crystal & symmetry & system & functional & remark & theoretical smallest direct gap [eV] & measured \\
\hline
HfTlS$_2$Cl & P2$_1$/m & -1.5% uniaxial strain along [010] & HSE & - & 2.191 & - \\
In$_2$As$_2$STe$_5$ & R3m & on the lattice of Bi2As2STe5 & r2SCAN+rVV10 & - & 0.624 & - \\
Cd4SSe3 & R3m & - & GW (G0W0@HSE06) & - & 1.767 & - \\
In3AlP4 & Pm & - & HSE & - & 1.985 & In3AlP4 (alloy, P63mc): band gap = 2.05 eV (nanostructure, 300 K, cathodoluminescence) \\
Ga$_4$P$_2$AsSb & P$\bar{4}$m2 & - & PBE0 & - & 2.005 & - \\
SrAs$_2$O$_6$ & C2/m & - & HSE & - & 4.498 & - \\
Al$_3$GaIn$_2$As$_6$ & P31m & - & GW (G0W0@PBEsol) & - & 1.407 & - \\
Sn$_4$SeTe$_3$ & R$\bar{3}$m & on the lattice of Pb4SeTe3 & vdW-DF-cx & doubtful: the gap is so narrow that the bands may be crossed or inverted & 0.147 & - \\